First-principles data

Q: What does DFT (PBEsol) give for PtSn₃S₇Se (space group R3m) (+1% strain along [0001], no Poisson relaxation)?
A: The calculated lowest direct band-gap energy E_dir is 0.762 eV.

Task: estimate the HSE06 hybrid DFT result for YAl3Ga2N6 (space group P3m1) (-1.2% biaxial strain in the (0001) plane).
Answer: calculated lowest direct band-gap energy E_dir 2.051 eV

Task: estimate the DFT (PBEsol) result for ordered AgInSe₀.₅S₁.₅ (space group C2).
Answer: calculated lowest direct band-gap energy E_dir 0.167 eV

Q: What does HSE06 hybrid DFT give for half-Heusler BiNiSc (space group F4̄3m) (biaxial ε_∥ = -2.4%, (001) plane)?
A: The calculated lowest direct band-gap energy E_dir is 1.408 eV.

Task: estimate the DFT (PBE) result for Sr2InTaO6 (space group C2/m).
Answer: calculated lowest direct band-gap energy E_dir 3.826 eV
When Sr2InTaO6 (P21/c) is measured, the band gap is 3.84 eV (powder, diffuse reflectance).

Task: estimate the HSE06@PBE result for AlB₅N₆ (space group P6̄2m) (-3% [11̄00] uniaxial strain).
Answer: calculated lowest direct band-gap energy E_dir 5.259 eV

Q: What does HSE03 give for titanium orthosilicate (space group Cmmm) (biaxial ε_∥ = -0.75%, (010) plane)?
A: The calculated lowest direct band-gap energy E_dir is 2.402 eV.

Task: estimate the HSE06@PBE result for Al₂InSb₃ (space group P3m1) (+1% [0001] uniaxial strain).
Answer: calculated lowest direct band-gap energy E_dir 1.290 eV

Q: What does WC give for HfZrO4 (space group P-4m2)?
A: The calculated lowest direct band-gap energy E_dir is 4.274 eV.

Task: estimate the HSE06 hybrid DFT result for antifluorite potassium telluride.
Answer: calculated lowest direct band-gap energy E_dir 2.854 eV

Q: What does r2SCAN meta-GGA give for B₂NP (space group P3m1)?
A: The calculated lowest direct band-gap energy E_dir is 1.161 eV.

Task: estimate the SCAN result for potassium bifluoride (space group I4/mcm) (biaxial ε_∥ = -2.4%, (110) plane).
Answer: calculated lowest direct band-gap energy E_dir 8.438 eV

Q: What does HSE06@PBE give for NaGeI₃ (space group R3m)?
A: The calculated lowest direct band-gap energy E_dir is 1.460 eV.

Q: What does PBE+D3 give for tin dioxide (space group P6₃mc)?
A: The calculated lowest direct band-gap energy E_dir is 1.026 eV.
As measured, SnO2 (P42/mnm) has a band gap of 3.6 eV (n-type).

Task: estimate the DFT (PBEsol) result for CdZnTe2 (space group R3m) (+2.4% shear strain between [1-100] and [0001]).
Answer: calculated lowest direct band-gap energy E_dir 0.684 eV

Task: estimate the rVV10 result for LaNbO4 (space group I41/a) (+0.5% biaxial strain in the (001) plane).
Answer: calculated lowest direct band-gap energy E_dir 4.176 eV
As measured, LaNbO4 (C2/c) has an optical gap of 4.35 eV (from a fit that allows for excitons, at an unstated temperature, by diffuse reflectance, on a powder).